Simulation summary

We ran LDA on NaLi<sub>2</sub>MoO<sub>3</sub>F<sub>3</sub> in R3 and found that its hole mass (harmonic mean over directions) is 3.594 m_e, its shear modulus (Hill average) is 35.66 GPa, its Young's modulus (Hill average) is 90.46 GPa, its elastic constant C11 is 116.8 GPa, its elastic constant C12 is 42.52 GPa and its elastic constant C13 is 37.91 GPa.

We ran AM05 on the (11-20) surface of LaCo<sub>2</sub> intermetallic in P6/mmm (9.7 Å film) and found that its work function is 2.80 eV.

We ran r²SCAN on the yttrium copper silver selenide Y<sub>4</sub>CuAg<sub>3</sub>Se<sub>8</sub> in P3m1 and found that its mean electron effective mass is 0.68 m_e.

When a silicon substitutional on boron (SiB) in Mg<sub>3</sub>BN<sub>3</sub> in P4/mmm (1 in 8) is calculated with LDA (remark: doubtful), the net spin moment of the cell is 0.012 μB and the largest spin moment on one atom is 0.003 μB.

When Sn<sub>2</sub>HgSeTe<sub>2</sub> in C2 is calculated with HSE06, the volume is 29.3 Å³/atom.

When the (10-10) surface of Ti3Ni3Ge2Si in P-62m (16.0 Å film) is calculated with LDA, the density of states within about 0.2 eV of the Fermi level is 0.838 states/eV per atom.

When Ti<sub>6</sub>Co<sub>2</sub>NiPd<sub>3</sub> intermetallic in Cmmm is calculated with PBEsol (remark: doubtful: the cell and its end members may not have kept one structure), the energy of mixing from Ti2CoPd and Ti2NiPd in the P4/mmm structure is 1.605 meV/atom.

We ran r²SCAN+D3(BJ)-ATM on the potassium vanadium bromide K<sub>2</sub>VBr<sub>6</sub> in C2/m and found that its volume is 29.8 Å³/atom.

When the (110) surface of Hf<sub>4</sub>NO in P2<sub>1</sub>/c (9.3 Å film) is calculated with HSE06 (remark: doubtful: it includes the strain energy of another functional's geometry), the surface energy is 2.35 J/m2.

We ran r²SCAN on neutral antisite gallium on the phosphorus sublattice (GaP) (site 2 of 3) in Ga<sub>2</sub>Al<sub>2</sub>NP<sub>3</sub> in P1 (32-atom cell, from the pure elements) and found that its formation energy is 3.05 eV.

We ran r²SCAN+D4 on the (110) surface of Sr<sub>4</sub>ZnIn<sub>3</sub> intermetallic in P4/mmm (13.9 Å film) and found that its density of states within about 0.2 eV of the Fermi level is 0.729 states/eV per atom.

We ran PBEsol on a neutral tellurium-site vacancy (VTe) (site 1 of 4) in ordered Cd<sub>0.2</sub>Zn<sub>0.8</sub>Se<sub>0.2</sub>Te<sub>0.8</sub> in Cm (30-atom cell, from the pure elements) and found that its formation energy is 2.77 eV.

We ran HSE06 on Al substituting for In in In4Ga2As5Sb in P2 (1 in 8) and found that its calculated widest gap near the Fermi level is 0.590 eV and its calculated gap between filled and empty levels is 0.590 eV.

We ran r²SCAN+rVV10 on PdCd in P4/mmm (remark: doubtful: it includes the strain energy of another functional's geometry) and found that its formation energy is -0.45 eV/atom.

When a tellurium substitutional on phosphorus (TeP) in RuPSe in P2<sub>1</sub>/c (12.5% Te) is calculated with r²SCAN+D3(BJ)-ATM, the calculated gap between filled and empty levels is 0.000 eV.

When Sr3GeO (Pnma) is measured, a = 7.15, b = 10.1, c = 7.13 Å (X-ray diffraction, on the paper's own axes). We ran HSE06 on Sr<sub>3</sub>GeO in Pnma and found that its lattice constant a is 7.150 Å, its lattice constant b is 10.11 Å, its lattice constant c is 7.141 Å, its density is 4.521 g/cm³, its mean distance to the nearest neighbour is 2.688 Å and its shortest distance between two atoms is 2.559 Å.

When the (11-20) surface of CoAg<sub>2</sub>Cu intermetallic in R3m (8.1 Å film) is calculated with r²SCAN, the mean distance to the nearest neighbour is 2.507 Å, the distance between the film's outermost nuclei is 7.186 Å and the shortest distance between two atoms is 2.259 Å.

When a neutral phosphorus-site vacancy (VP) (next to 4 In) in In<sub>5</sub>AlP<sub>2</sub>As<sub>4</sub> in Cm (36-atom cell) is calculated with PBEsol+D3(BJ), the calculated gap between filled and empty levels is 0.000 eV.

When a manganese substitutional on cobalt (MnCo) in cobalt silicide CoSi in P2<sub>1</sub>/c (1 in 16) is calculated with r²SCAN, the density of states within about 0.4 eV of the Fermi level is 0.251 states/eV per atom, the spin polarisation near the Fermi level is -20.66 %, the net spin moment of the cell is 1.698 μB and the largest spin moment on one atom is 1.037 μB.

We ran PBEsol on pyrite-type PbO<sub>2</sub> and found that its calculated gap between filled and empty levels is 0.000 eV.

We ran PET-OMat-S (machine-learned potential) on Pt<sub>2</sub>Pd<sub>2</sub>Sn intermetallic in C2/m and found that its bulk modulus is 175 GPa.

When the (100) surface of zirconium iridium platinum silicide Zr<sub>2</sub>IrPtSi<sub>2</sub> in Pmn2<sub>1</sub> (7.8 Å film) is calculated with r²SCAN+rVV10+SOC, the density of states within about 0.2 eV of the Fermi level is 0.631 states/eV per atom.

When a neutral Ti vacancy in LiTl2TiCl6 in R-3 (40-atom cell) is calculated with HSE06, the net spin moment of the cell is 0.000 μB and the largest spin moment on one atom is 0.000 μB.

We ran DD-r²SCANH on Ag4CdGe2S7 in Cc and found that its calculated widest gap near the Fermi level is 2.129 eV and its calculated gap between filled and empty levels is 2.129 eV.

When a scandium substitutional on zirconium (ScZr) (site 1 of 2) in hafnium zirconium tantalum nitride Hf<sub>3</sub>Zr<sub>4</sub>TaN<sub>8</sub> in R-3m (1 in 8) is calculated with HSE06, the density of states within about 0.4 eV of the Fermi level is 0.269 states/eV per atom.

We ran vdW-DF on the (110) surface of hafnium niobium nitride HfNbN<sub>2</sub> in Pbcm (8.0 Å film) and found that its density of states within about 0.2 eV of the Fermi level is 0.500 states/eV per atom.

When the (110) surface of Ta<sub>3</sub>W<sub>5</sub> intermetallic in P4/mmm (11.3 Å film) is calculated with PBEsol, the work function is 4.81 eV.

We ran HSE06 on a neutral rhodium-site vacancy (VRh) in Mg<sub>3</sub>TiRh<sub>4</sub> intermetallic in P4/mmm (32-atom cell, from the pure elements) (remark: doubtful: it includes the strain energy of another functional's geometry) and found that its formation energy is 2.24 eV.

We ran r²SCAN+D4 on the (100) surface of MgZn<sub>2</sub>S<sub>2</sub>Te in Imm2 (10.0 Å film) and found that its electron affinity is 3.24 eV.

When the (11-20) surface of barium niobium rhodium oxide BaNbRhO<sub>6</sub> in P312 (10.5 Å film) is calculated with HSE06, the calculated band gap is 1.90 eV.

We ran r²SCAN on Au<sub>8</sub>Ag<sub>3</sub>In<sub>2</sub> intermetallic in Cmmm and found that its bulk modulus is 107 GPa.

When a (010) film of MgSc3Zn (about 10 Å thick ({001} on the underlying tetragonal axes), with Lu for the outermost Sc) is calculated with HSE06, the calculated band gap is 0.00 eV.